DFT results

crystal	space group	functional	remark	result	measured
Mo1 Pd1 Ti2	P4/mmm, #123	GGA-PBEsol	-	second-order elastic constant C44 40.05 GPa; Poisson's ratio (Voigt–Reuss–Hill average) 0.367; longitudinal wave speed cL in a polycrystal 5.535 km/s; S-wave velocity of the polycrystalline material 2.537 km/s; Debye temperature from elastic wave velocities 343.2 K	-
TaNb2W4Ti	R-3m	MACE-MPA-0 (machine-learned potential)	-	second-order elastic constant C44 103.1 GPa; Poisson's ratio (Voigt–Reuss–Hill average) 0.354; longitudinal wave speed cL in a polycrystal 4.995 km/s; S-wave velocity of the polycrystalline material 2.372 km/s; Debye temperature from elastic wave velocities 309.8 K	-
HfZrTi2Cr2Ru2	P-4m2	SevenNet-l3i5 (machine-learned potential)	-	second-order elastic constant C44 9.78 GPa; Poisson's ratio (Voigt–Reuss–Hill average) 0.442; longitudinal wave speed cL in a polycrystal 4.795 km/s; S-wave velocity of the polycrystalline material 1.541 km/s; Debye temperature from elastic wave velocities 207.6 K	-
Zr4GaCdC2	P-6m2	SevenNet-l3i5 (machine-learned potential)	-	second-order elastic constant C44 47.13 GPa; Poisson's ratio (Voigt–Reuss–Hill average) 0.291; longitudinal wave speed cL in a polycrystal 5.065 km/s; S-wave velocity of the polycrystalline material 2.748 km/s; Debye temperature from elastic wave velocities 348.3 K	-
B4 Cr1 Nb4 Os1	P4/m, #83	MACE-MPA-0 (machine-learned potential)	-	second-order elastic constant C44 197.9 GPa; Poisson's ratio (Voigt–Reuss–Hill average) 0.277; longitudinal wave speed cL in a polycrystal 7.612 km/s; S-wave velocity of the polycrystalline material 4.228 km/s; Debye temperature from elastic wave velocities 615.2 K	-
Nb1 Ru2 Zn1	Fm-3m, #225	HSEsol	-	second-order elastic constant C44 122.6 GPa; Poisson's ratio (Voigt–Reuss–Hill average) 0.323; longitudinal wave speed cL in a polycrystal 6.105 km/s; S-wave velocity of the polycrystalline material 3.122 km/s; Debye temperature from elastic wave velocities 431.4 K	-
Ni7 Ta1	P-6m2, #187	HSE	doubtful: a missing or small moment may come from starting with too little spin, or none	second-order elastic constant C44 66.11 GPa	-
Fe5 Ir1	P4/mmm, #123	MACE-MPA-0 (machine-learned potential)	-	second-order elastic constant C44 136.7 GPa; Poisson's ratio (Voigt–Reuss–Hill average) 0.297; longitudinal wave speed cL in a polycrystal 5.589 km/s; S-wave velocity of the polycrystalline material 3.005 km/s; Debye temperature from elastic wave velocities 431.5 K	-
Ag1 Cu2	I4/mmm, #139	EAM (force field)	-	second-order elastic constant C44 61.08 GPa; Poisson's ratio (Voigt–Reuss–Hill average) 0.401; longitudinal wave speed cL in a polycrystal 4.048 km/s; S-wave velocity of the polycrystalline material 1.647 km/s; Debye temperature from elastic wave velocities 230.2 K	-
Mg1 O6 Sc2 Zr1	R3, #146	MACE-MPA-0 (machine-learned potential)	-	second-order elastic constant C44 73.55 GPa; Poisson's ratio (Voigt–Reuss–Hill average) 0.289; longitudinal wave speed cL in a polycrystal 7.810 km/s; S-wave velocity of the polycrystalline material 4.254 km/s; Debye temperature from elastic wave velocities 616.0 K	-
C8 Mo1 Si4 Ti3	R3m, #160	PET-OMat-S (machine-learned potential)	-	second-order elastic constant C44 37.76 GPa; Poisson's ratio (Voigt–Reuss–Hill average) 0.321; longitudinal wave speed cL in a polycrystal 8.405 km/s; S-wave velocity of the polycrystalline material 4.314 km/s; Debye temperature from elastic wave velocities 631.2 K	-
Al1 La1 Se3	R-3c, #167	MACE-MPA-0+D3(BJ) (machine-learned potential)	doubtful: the cell is unstable against strain in DFT	second-order elastic constant C44 19.57 GPa; Poisson's ratio (Voigt–Reuss–Hill average) 0.383; longitudinal wave speed cL in a polycrystal 4.131 km/s; S-wave velocity of the polycrystalline material 1.796 km/s; Debye temperature from elastic wave velocities 211.8 K	-
Sc2O3	P63/mmc	MACE-MPA-0+D3(BJ) (machine-learned potential)	-	second-order elastic constant C44 84.48 GPa; Poisson's ratio (Voigt–Reuss–Hill average) 0.315; longitudinal wave speed cL in a polycrystal 8.382 km/s; S-wave velocity of the polycrystalline material 4.356 km/s; Debye temperature from elastic wave velocities 628.7 K	Sc2O3 (Ia-3): Poisson's ratio 0.288 (polycrystal, 99.8% dense, ultrasonic pulse-echo), longitudinal speed of sound 8.803 km/s (polycrystal, 99.8% dense, ultrasonic pulse-echo), transverse speed of sound 4.8 km/s (at room temperature, by ultrasonic pulse-echo, on a polycrystal)
Cu1 Fe1 Pt6	P4/mmm, #123	PET-OMat-S (machine-learned potential)	-	second-order elastic constant C44 95.82 GPa; Poisson's ratio (Voigt–Reuss–Hill average) 0.337; longitudinal wave speed cL in a polycrystal 4.023 km/s; S-wave velocity of the polycrystalline material 1.996 km/s; Debye temperature from elastic wave velocities 271.9 K	-
O7 S1 Sn4	R3, #146	MACE-MPA-0 (machine-learned potential)	-	second-order elastic constant C44 71.23 GPa; Poisson's ratio (Voigt–Reuss–Hill average) 0.327; longitudinal wave speed cL in a polycrystal 5.718 km/s; S-wave velocity of the polycrystalline material 2.899 km/s; Debye temperature from elastic wave velocities 416.8 K	-
Cd1 Ga2 Sc4 Zn1	P4/mmm, #123	SevenNet-0 (machine-learned potential)	-	second-order elastic constant C44 17.44 GPa; Poisson's ratio (Voigt–Reuss–Hill average) 0.429; longitudinal wave speed cL in a polycrystal 4.054 km/s; S-wave velocity of the polycrystalline material 1.425 km/s; Debye temperature from elastic wave velocities 178.4 K	-